When Pb replacing Ge in tetragonal Ge1 Li2 O5 V1 [P4/nmm, tetragonal] (1 in 4) is calculated with HSE06 (remark: doubtful), the calculated widest gap near the Fermi level is 2.358 eV. When Cu replacing Cr in tetragonal Ba1 Cr1 S2 [P4/nmm, tetragonal] (1 in 8) is calculated with HSE06 (remark: doubtful: it includes the strain energy of another functional's geometry), the substitution energy is 1.6 eV. We ran HSE06 on the (001) surface of Y2HfN3 [I4/mmm] (14.1 Å film) (remark: doubtful: it includes the strain energy of another functional's geometry) and found that its surface energy is 1.0 J/m². We ran r2SCAN on a neutral Ge monovacancy (next to 2 Si and 2 Sn) in orthorhombic Ge2 Si7 Sn1 [Imm2, orthorhombic] (50-atom cell) and found that its mean outward shift of the defect site's first shell of neighbours is -0.279 Å and its largest shift of a host atom is 0.488 Å. When orthorhombic N8 Sc7 Y1 [Pmmm, orthorhombic] is calculated with PBE0, the calculated widest gap near the Fermi level is 1.584 eV and the calculated gap between filled and empty levels is 1.584 eV. When Cd substituting for In in ScInS2 [R-3m] (1 in 7) is calculated with HLE16, the net spin moment of the cell is 1 μB and the largest spin moment on one atom is 0.323 μB. When the (110) facet of monoclinic Rh7 V3 [C2/m, monoclinic] (14.5 Å film) is calculated with r2SCAN+rVV10, the surface energy is 3.1 J/m². When a neutral K interstitial in orthorhombic Al1 Hg2 K1 S4 [I222, orthorhombic] (32-atom cell, from the pure elements) is calculated with LDA (remark: doubtful: it includes the strain energy of another functional's geometry), the formation energy is -0.8 eV. We ran r2SCAN+D3(BJ)-ATM on the (10-10) facet of hexagonal Ba1 In1 Rh2 [P63/mmc, hexagonal] (12.0 Å film) and found that its calculated band gap is 0.0 eV. We ran LDA on tetragonal Ru5 Sn7 [I4mm, tetragonal] (remark: doubtful: the average over energy may be far from the value at the Fermi level itself, and can even change the other way) and found that its density of states within about 0.4 eV of the Fermi level is 0.725 states/eV per atom. We ran PBEsol+U+SOC on the (001) facet of rock-salt TmSb (12.2 Å film) (remark: doubtful: the run may have ended in a false, metastable or unconverged electronic or spin state) and found that its density of states within about 0.2 eV of the Fermi level is 1.354 states/eV per atom, its largest spin moment on one atom is 1.737 μB and its largest orbital moment on one atom, in size is 3.054 μB. We ran optB88-vdW on a neutral Ru interstitial in Y3Ru3Zn8 [C2/m] (28-atom cell, from the pure elements) (remark: doubtful: it includes the strain energy of another functional's geometry) and found that its formation energy is 1.2 eV. When tetragonal Co1 In8 Ir3 [P422, tetragonal] is calculated with PBEsol, the calculated band gap is 0.0 eV. We ran PBEsol on the (001) facet of monoclinic Ag6 Mg1 Pd2 [C2/m, monoclinic] (6.0 Å film) and found that its density of states within about 0.2 eV of the Fermi level is 0.336 states/eV per atom. When L12 Fe3Ge is calculated with PBEsol, the lattice constant a is 3.597 Å, the density is 8.568 g/cm³, the mean distance to the nearest neighbour is 2.544 Å and the shortest distance between two atoms is 2.544 Å. Experimentally, it has a = 3.66 Å (cubic L1_2 (ε1)). When the (100) facet of γ-TeO2 (4.3 Å film) is calculated with SG4, the electron affinity is 2.4 eV. When a neutral Y vacancy (next to 1 Pt and 5 S) in Y5PtS4 [I4/mmm] (30-atom cell) is calculated with HSE06, the density of states within about 0.4 eV of the Fermi level is 0.379 states/eV per atom. When monoclinic S1 Se3 Sn1 Ta1 [Pm, monoclinic] is calculated with r2SCAN+rVV10, the calculated band gap is 0.0 eV. We ran LDA on RbLi2SbBr6 [R-3] (remark: doubtful: it includes the strain energy of another functional's geometry) and found that its formation energy is -1.5 eV per atom. When a neutral F interstitial in trigonal Hf2 S10 Ti2 Zr1 [P-3m1, trigonal] (45-atom cell) is calculated with r2SCAN+D3(BJ), the largest shift of a host atom is 0.480 Å. We ran r2SCAN on tetragonal Ca8 Y1 [I4/mmm, tetragonal] and found that its density of states within about 0.2 eV of the Fermi level is 1.200 states/eV per atom. When the (11-20) facet of trigonal Hg1 S3 Zn2 [P3m1, trigonal] (5.8 Å film) is calculated with HSE06, the surface energy is 0.4 J/m². We ran HSE06 on C substituting for N (site 6 of 8) in ZnN6 [C2] (8.33% C) and found that its calculated widest gap near the Fermi level is 2.670 eV, its calculated gap between filled and empty levels is 2.486 eV, its net spin moment of the cell is 1 μB and its largest spin moment on one atom is 0.352 μB. We ran HSE06 on a neutral Nb vacancy in Ti3Nb3Ir2 [R32] (32-atom cell, from the pure elements) (remark: doubtful: it includes the strain energy of another functional's geometry) and found that its formation energy is 3.3 eV. We ran HISS on a (110) film of Cs2LiFeCl6 (about 14 Å thick) (remark: not the ground state) and found that its largest spin moment on one atom is 4.233 μB. When Al replacing Ga (next to 6 Ga, 6 Pd and 1 Pt) in rhombohedral Ga4 Pd3 Pt1 [R3, rhombohedral] (1 in 16) is calculated with r2SCAN+SOC (remark: doubtful: it includes the strain energy of another functional's geometry), the substitution energy is -0.6 eV. We ran HSE06 on a neutral Se monovacancy (site 1 of 2) in monoclinic In8 S3 Se2 Te3 [Cm, monoclinic] (48-atom cell) and found that its density of states within about 0.4 eV of the Fermi level is 0.251 states/eV per atom. When W replacing Zr in monoclinic ZrO2 (1 in 8) is calculated with HSE06 (remark: doubtful: differences from other cells or methods may come from unequal k-meshes, smearings or other settings), the largest spin moment on one atom is 1.086 μB. When tetragonal Al1 Ba1 In1 Pd2 [P4/nmm, tetragonal] is calculated with PET-OMAD-S (machine-learned potential), the lowest optical phonon at the zone centre (negative if imaginary) is 47.53 cm⁻¹. We ran r2SCAN on the (110) facet of orthorhombic O6 V2 Zn1 [Amm2, orthorhombic] (7.4 Å film) and found that its surface energy is 0.4 J/m². When the (11-20) facet of trigonal Ga1 Sc3 Zn2 [P-3m1, trigonal] (7.0 Å film) is calculated with PBEsol, the surface energy is 1.4 J/m². We ran HSE06 on the (110) surface of rutile TiO2 [P42/mnm] (13.0 Å film) and found that its ionization energy is 8.3 eV. In the lab, the (110) surface of TiO2 (P42/mnm) shows an ionisation energy of 8 eV ((110) face).